DFT results

Within WC, rock-salt LiCl [Fm-3m] (+2% biaxial strain in the (001) plane) is found to have a calculated direct band gap of 6.160 eV. Experiment gives unstrained LiCl (NaCl structure, Fm-3m) a band gap of 9.4 eV.

A 2D sheet of ordered Sn0.375Ge0.625S0.5Se0.5 (+3% biaxial strain in its plane) was studied in PBEsol (remark: doubtful), where its average electron effective mass equals 0.21 mₑ.

ordered InP0.5As0.5 [Pmm2] (+4.5% biaxial strain in the (001) plane) was studied in PBE+D3(BJ), where its calculated band gap Eg equals 0.00 eV.

Within PBE+D3(BJ), TaMoS3Se [P3m1] is found to have a calculated band gap Eg of 0.00 eV.

A 2D sheet of VSnSe4 (+1% uniaxial strain in its plane, at right angles to a shortest lattice vector) was studied in HSE06 (remark: doubtful), where its largest atomic spin magnetic moment equals 1.395 μB.

CsI [Fm-3m] was studied in PBEsol (remark: without LO-TO splitting), where its highest optical phonon frequency at Γ equals 62 1/cm. When CsI (Pm-3m) is measured, the highest zone-centre phonon is 63.7 cm⁻¹ (give or take 1.7).

YScAlInN4 [Cm] was studied in r²SCAN, where its mean atomic volume equals 12.1 A^3/atom.

YCo2Si2 [I4/mmm] was studied in PBE, where its mean atomic volume equals 14.7 A^3/atom.

Fe4Ni [R-3m] (at 4.5 GPa) was studied in PBEsol, where its magnetization M equals 1.28 μB per atom. Measurements on Fe0.8Ni0.2 (alloy) at ambient pressure find a saturation moment per atom of 2.22 μB.

Within PBE, Au2Co7Sn3 [P3m1] is found to have a N(E) within ~0.4 eV of EF of 1.066 states/eV per atom, a spin polarization P close to the Fermi level of -58.03 % and a largest atomic spin magnetic moment of 1.623 μB.

Within PBEsol, MnCoS [F-43m] (at 3 GPa) is found to have a N(E) within ~0.2 eV of EF of 0.599 states/eV per atom, an average electron speed at the Fermi level of 2.561 10⁵ m/s, a spin polarization P close to the Fermi level of 99.82 % and a largest atomic spin magnetic moment of 3.096 μB.

Within PBEsol, AgInPBr [I212121] is found to have a mean atomic volume of 27.6 A^3/atom.

Within LDA, TiO2 [P3_221] is found to have an average electron effective mass of 1.77 mₑ. In the lab, TiO2 (anatase, I41/amd) shows an electron mass of 1 m_e (approximate).

Ru2PtNiAl4 [R-3m] was studied in LDA, where its N(E) within ~0.2 eV of EF equals 0.363 states/eV per atom.

ZrTaSi2 [P21/m] was studied in PET-OMAD-S (machine-learned potential), where its mean atomic volume equals 16.0 A^3/atom.

Within HSE06@PBE, YLuTa2O8 [C2] is found to have a calculated direct band gap of 6.096 eV.